Computed values

When CaVFeO4 [Pnma, no. 62] is calculated with PBE+U, the volume is 11.0 Å³/atom.

When GeHf3C3Sn [R3m, no. 160] is calculated with PET-OMAD-S (machine-learned potential), the formation energy is 0.13 eV/atom.

When HfTi3O8 [P2, no. 3] (ε_biax = +2.25% in the (001) plane) is calculated with DFT-PBEsol, the calculated smallest direct gap is 2.637 eV.

When AuZn3 [Pm-3m, no. 221] is calculated with MACE-MPA-0 (machine-learned potential), the longitudinal speed of sound in a polycrystal is 3.340 km/s, the transverse speed of sound in a polycrystal is 1.358 km/s and the elastic Debye temperature is 184.1 K.

We ran CHGNet 0.3.0+D3(BJ) (machine-learned potential) on CdZnSe2 [P3m1, no. 156] and found that its lowest optical phonon at the zone centre (negative if imaginary) is 32.62 cm⁻¹.

When Sc2InGaO6 [R3, no. 146] (R3 ordering, 100% unlike pairs) is calculated with MACE-MPA-0 (machine-learned potential), the volume is 11.8 Å³/atom.

When PbMgS2 [P3m1, no. 156] is calculated with DFT (r2SCAN), the volume is 28.2 Å³/atom.

We ran DFT-PBEsol on Sc3Y2N5 [R-3m, no. 166] and found that its lowest optical phonon at the zone centre (negative if imaginary) is 102.3 cm⁻¹.

When In2AlSb2As [P3m1, no. 156] is calculated with DFT-PBEsol, the shear modulus (Hill average) is 23.80 GPa, the Young's modulus (Hill average) is 61.59 GPa, the elastic constant C11 is 85.09 GPa, the elastic constant C12 is 35.62 GPa, the elastic constant C13 is 28.29 GPa and the elastic constant C33 is 93.73 GPa.

We ran RPBE on YSc2Al2N5 [R3m] (remark: doubtful: it includes the strain energy of another functional's geometry) and found that its formation energy is -1.27 eV/atom.

When TiSnSe4 [P3m1, no. 156] (uniaxially strained by +2.25% along [0001], zero transverse strain) is calculated with DFT (LDA), the lowest optical phonon at the zone centre (negative if imaginary) is 16.65 cm⁻¹.

We ran PBE+U on Eu14Ga3As9P3 [R3, no. 146] and found that its volume is 27.8 Å³/atom.

We ran DFT-PBEsol on SrHfCu10 [P6/mmm] (+1.5% biaxial strain in the (10-10) plane, other dimensions held) (remark: doubtful) and found that its mean in-plane stress, positive in tension is 4.079 GPa.

When WMo2C3 [P-6m2, no. 187] is calculated with DFT-PBE, the formation energy is -0.20 eV/atom.

We ran DFT (r2SCAN) on AuInSSe [P3m1, no. 156] and found that its density of states within about 0.2 eV of the Fermi level is 0.144 states/eV per atom.

When Ta2O5 [Pbam, no. 55] is calculated with DFT-PBEsol, the energy relative to the I4/mmm structure is -55.48 meV/atom.

We ran DFT-PBEsol on YAlO3 perovskite and found that its density is 5.373 g/cm³, its mean distance to the nearest neighbour is 1.970 Å, its lattice constant a is 5.329 Å, its lattice constant b is 7.364 Å, its lattice constant c is 5.162 Å and its shortest distance from Al to another atom is 1.899 Å. In experiments on YAlO3 (Pnma), the density is 5.37 g/cm³ (298 K, Ce-activated) and a = 3.68 Å (perovskite, cubic or pseudocubic cell, on the paper's own axes).

We ran PBE+D3 on SnSiC2 [P63mc] (remark: without LO-TO splitting) and found that its highest zone-center phonon frequency is 878 cm-1.

When inverse spinel Fe3O4 is calculated with SevenNet-0 (machine-learned potential), the volume is 11.2 Å³/atom. Experiment gives it a volume of 10.51 Å³/atom (14 K, diffraction).

When CrGa4 [C2/m, no. 12] (ε_biax = -1% in the (001) plane) is calculated with DFT-PBE, the density of states within about 0.4 eV of the Fermi level is 0.482 states/eV per atom, the largest spin moment on one atom is 2.316 μB, the energy relative to the unstrained cell is 1.285 meV/atom and the mean in-plane stress, positive in tension is -1.254 GPa.

We ran HSE06@PBE on ZrSn4S10 [P-3m1, no. 164] (ε_biax = +0.8% in the (0001) plane) and found that its calculated band gap is 1.84 eV.

When a 2D slab of AlGa2Sb3Se9 is calculated with DFT-PBE (remark: doubtful), the electron affinity is 5.01 eV.

When Hg4SeTe3 [I-42m] is calculated with Stillinger-Weber (force field) (remark: without LO-TO splitting), the highest zone-center phonon frequency is 200 cm-1.

When Ti2VPtAl4 [Pmmm, no. 47] (under 4 GPa pressure) is calculated with DFT-PBEsol, the volume is 14.5 Å³/atom.

When Fe3Co3Pt2 [Pmmm] is calculated with MACE-MPA-0 (machine-learned potential), the formation energy is -0.10 eV/atom.

We ran DFT (LDA) on ZrTaSi4 [F222] and found that its density is 7.141 g/cm³, its mean distance to the nearest neighbour is 2.570 Å, its lattice constant a is 4.900 Å, its lattice constant b is 8.397 Å, its lattice constant c is 8.692 Å and its mean distance from the Zr site to its 14 nearest neighbours is 2.885 Å.

We ran DFT-PBEsol on NbFeSb [F-43m, no. 216] (remark: without LO-TO splitting) and found that its highest zone-center phonon frequency is 271 cm-1.

We ran optB86b-vdW on Sr2ScReO6 [Fm-3m] (+0.75% biaxial strain in the (001) plane) (remark: doubtful) and found that its net magnetic moment is 0.07 μB/atom.

When Zr3TiO6Se2 [Pm, no. 6] is calculated with rSCAN (remark: doubtful: it includes the strain energy of another functional's geometry), the formation energy is -2.99 eV/atom.

We ran SevenNet-l3i5 (machine-learned potential) on InGa2AlO6 [Cm, no. 8] (ε_biax = +0.75% in the (010) plane) and found that its volume is 11.7 Å³/atom.

We ran DFT-PBE on CdHgSTe [R3m, no. 160] (ε_biax = -3% in the (0001) plane) and found that its lowest optical phonon at the zone centre (negative if imaginary) is 23.66 cm⁻¹.

When Ni3Si5As [P3m1, no. 156] is calculated with SevenNet-0 (machine-learned potential), the elastic constant C11 is 173.4 GPa, the elastic constant C12 is 154.7 GPa, the elastic constant C13 is 134.9 GPa, the elastic constant C33 is 191.4 GPa and the elastic constant C44 is -1.05 GPa.